First-principles data

With PET-OMat-S+D3(BJ) (machine-learned potential), we obtain for In4Ga2P3As3 [Cm] (-1.5% biaxial strain in the (001) plane) an energy relative to the unstrained cell of 4.456 meV/atom and a mean in-plane stress, positive in tension of -1.921 GPa.
With PBEsol, we obtain for GaAlO3 [Cm, #8] (at 3 GPa) (remark: doubtful) a hole mass (harmonic mean over directions) of 3.342 m_e.
With PBEsol, we obtain for CaEuAl8 [Cmmm, #65] a calculated band gap of 0.00 eV.
With LDA, we obtain for Ta2Mo2O11 [R-3m, #166] (+1.5% uniaxial strain along [11-20]) a mean electron effective mass of 0.66 m_e.
With PBEsol, we obtain for ThAl2C [R-3m, #166] (remark: doubtful: it relaxed to a cell whose proportions differ from the given one's by over 8%) a density of states within about 0.4 eV of the Fermi level of 0.514 states/eV per atom.
Calculations on Li8RhO6 [P63cm] with LDA (remark: doubtful: the k-mesh, or the interpolation on it, may be too coarse) yield a density of states within about 0.4 eV of the Fermi level of 0.128 states/eV per atom.
With HSEsol, we obtain for ordered HgS0.5Se0.5 [Cm, #8] (remark: doubtful: it includes the strain energy of another functional's geometry) an energy relative to the Cm order of 0.996 meV/atom.
Calculations on TaVO5 [I4mm] with PBEsol yield a formation energy of -2.42 eV/atom.
Calculations on simple cubic tin with PBEsol yield a density of states within about 0.4 eV of the Fermi level of 0.553 states/eV per atom and a highest zone-centre vibration of the computed cell of 118.3 cm⁻¹.
With PBE+U, we obtain for RbCuNiF6 [C2/c, #15] a lattice constant a of 10.26 Å, a lattice constant b of 10.27 Å, a lattice constant c of 7.222 Å and a β of the conventional cell of 134.6 °.
Experiment gives TaTe2 (C2/m) a = 14.76, b = 3.63, c = 9.32 Å (X-ray diffraction at room temperature, on the paper's own axes). Experiment gives unstrained TaTe2 (C2/m) a density of 9.4 g/cm³. Calculations on monoclinic tantalum ditelluride [C2/m, #12] (+1.6% biaxial strain in the (001) plane) with PBE+D3(BJ) yield a lattice constant a of 14.72 Å, a lattice constant b of 3.663 Å, a lattice constant c of 9.233 Å, a density of 9.324 g/cm³, a mean distance to the nearest neighbour of 2.746 Å and a shortest distance from Te to its first shell of neighbours of 2.673 Å.
Calculations on Ga3PAs2 [P3m1, #156] (+1.5% biaxial strain in the (0001) plane) with PBE (remark: without LO-TO splitting) yield a highest zone-center phonon frequency of 338 cm-1.
Experimentally, GaN (P63mc) has a volume of 11.52 Å³/atom (diffraction). With PBE, we obtain for wurtzite gallium nitride [P63mc, #186] a volume of 11.8 Å³/atom.
With PET-OMat-S (machine-learned potential), we obtain for LaCrGe3 [P63/mmc, #194] (+1.5% biaxial strain in the (10-10) plane) an energy relative to the unstrained cell of 4.295 meV/atom and a mean in-plane stress, positive in tension of 2.300 GPa.
With PBE, we obtain for CoGe [P63/mmc] (remark: doubtful: it includes the strain energy of another functional's geometry) an energy relative to the C2/m structure of 51.83 meV/atom.
With PBEsol, we obtain for ordered K0.5Li0.5TaO3 [R3, #146] (remark: doubtful) a mean electron effective mass of 2.63 m_e.